Computed values

* 3C-AlN: HSE06 calculated VBM–CBM gap 4.57 eV [measured: band gap 5.34 eV (zinc blende, indirect)]
* CsNa<sub>3</sub>Cl<sub>4</sub> [Pm-3m, No. 221]: PBEsol (remark: doubtful) directional harmonic mean hole mass ⟨1/m<sub>h</sub>*⟩⁻¹ 0.897 mₑ
* LiAlGe [I4<sub>1</sub>md, No. 109]: PET-OMat-S (machine-learned potential) frequency of the lowest Γ-point optical mode (negative values denote imaginary frequencies) 37.92 1/cm
* ZrHfN<sub>2</sub> [P-6m2, No. 187]: r2SCAN ρλ figure of merit for basal-plane transport 28.95 10⁻¹⁶ Ω m², c-axis resistivity–mean free path product 6.846 10⁻¹⁶ Ω m², Poisson's ratio from the Hill-averaged bulk and shear moduli 0.252, longitudinal sound speed in the polycrystalline material 6.769 km s⁻¹, aggregate shear-wave velocity V<sub>S</sub> 3.896 km s⁻¹, θ<sub>D</sub> from elastic constants 565.3 K
* perovskite BaSnO<sub>3</sub>, under 20 GPa: HSE06@PBE calculated VBM–CBM gap 4.06 eV [measured: BaSnO3 (perovskite, Pm-3m) at ambient pressure: band gap 3.1 eV]
* antifluorite Rb2Te [Fm-3m]: LDA m<sub>e</sub>* 0.28 mₑ
* YNiSb [F-43m, No. 216], under 4.5 GPa: PBEsol calculated VBM–CBM gap 0.32 eV
* 3C-SiC [F-43m], +1.8% shear strain between [001] and [110]: PBEsol (remark: doubtful) m<sub>e</sub>* 0.29 mₑ [measured: unstrained SiC (zincblende, F-43m): electron mass 0.31 m_e]
* AlB2-type ScB2 [P6/mmm], at 20 GPa: PBEsol C13 134.9 GPa, C33 484.6 GPa, C44 249.0 GPa, Poisson's ratio from the Hill-averaged bulk and shear moduli 0.156, longitudinal sound speed in the polycrystalline material 12.14 km s⁻¹, aggregate shear-wave velocity V<sub>S</sub> 7.755 km s⁻¹
* ZnTe [F-43m], at 3 GPa: PET-MAD-S 1.6 (machine-learned potential) volume 27.0 A^3/atom [measured: ZnTe (F-43m) at ambient pressure: volume 28.22 Å³/atom (diffraction)]
* B3 AlP, under biaxial strain of +1% in the (001) plane: PET-MAD-S 1.6 (machine-learned potential) E<sub>strained</sub> − E<sub>unstrained</sub> 1.583 meV atom⁻¹, average of the two in-plane principal stresses (tension taken as positive) 1.214 GPa
* inverse perovskite K<sub>3</sub>AuO, under biaxial strain of -1% in the (001) plane: r2SCAN ρ 3.900 g/cm^3, mean nearest-neighbour (NN) spacing 2.810 angstrom, shortest K nearest-neighbour distance 2.588 angstrom, longest center-to-vertex distance in the K coordination polyhedron 2.624 angstrom, relative change in the (001) interplanar spacing 0.366 %
* hexagonal close-packed Zn, under biaxial strain of +2.4% in the (0001) plane: PBE (remark: doubtful) mean magnitude of the group velocity on the Fermi surface 12.61 10⁵ m/s
* Ta<sub>2</sub>RuAl<sub>5</sub> [P4/mmm, No. 123]: PBEsol C33 242.2 GPa, C44 92.29 GPa, Poisson's ratio from the Hill-averaged bulk and shear moduli 0.282, longitudinal sound speed in the polycrystalline material 5.695 km s⁻¹, aggregate shear-wave velocity V<sub>S</sub> 3.140 km s⁻¹, θ<sub>D</sub> from elastic constants 418.6 K
* NiAs-type TiAs [P63/mmc]: PBEsol ρ 5.948 g/cm^3, mean nearest-neighbour (NN) spacing 2.579 angstrom, length of lattice vector a 3.613 angstrom, c 6.065 angstrom, average As-site bond length (6 nearest neighbors) 2.579 angstrom [measured: a = 3.64, c = 6.15 Å (β, NiAs type)]
* rock-salt ZnO [Fm-3m]: LDA directional harmonic mean hole mass ⟨1/m<sub>h</sub>*⟩⁻¹ 0.737 mₑ, isotropic shear modulus μ (Hill approximation) 76.09 GPa, Young's modulus (Voigt–Reuss–Hill average) 203.6 GPa, C11 289.0 GPa, C12 169.1 GPa [measured: ZnO (P63mc): shear modulus 44.2 GPa, Young's modulus 123 GPa; ZnO (wurtzite, P63mc): hole mass 0.59 m_e]
* Cs<sub>2</sub>AgSbCl<sub>6</sub> double perovskite [Fm-3m, No. 225], under 2 GPa: PBE directional harmonic mean hole mass ⟨1/m<sub>h</sub>*⟩⁻¹ 0.370 mₑ
* half-Heusler TiNiGe: PET-OMAD-S (machine-learned potential) compression modulus 149 GPa
* fluorite-type NbH2 [Fm-3m], +2.4% uniaxial strain along [001]: PET-OMat-S (machine-learned potential) E<sub>strained</sub> − E<sub>unstrained</sub> 2.161 meV atom⁻¹, uniaxial stress (tension positive) 3.829 GPa
* CaB<sub>2</sub>SnO<sub>6</sub> [R-3, No. 148]: PBE0@PBE calculated E<sub>g</sub> (direct) 6.920 eV
* rock salt MgSe: r2SCAN directional harmonic mean hole mass ⟨1/m<sub>h</sub>*⟩⁻¹ 0.403 mₑ
* NaNGeO [R3m, No. 160]: PBEsol (remark: doubtful) frequency of the lowest Γ-point optical mode (negative values denote imaginary frequencies) 52.31 1/cm
* HfZr3Al2C2 [P3m1]: PBE ΔE<sub>f</sub> -0.73 eV atom⁻¹
* marcasite FeS2 [Pnnm], +3% uniaxial strain along [001]: PET-OMAD-S+D3(BJ) (machine-learned potential) mean phonon thermal conductivity κ<sub>ph</sub> at a temperature of 300 K 63.66 W/(m K), direction-averaged lattice contribution to the thermal conductivity at 300 K with every element isotopically pure 67.87 W/(m K) [measured: unstrained FeS2 (pyrite, Pa-3): thermal conductivity 38.9 W/(m K) (single crystal, 295 K)]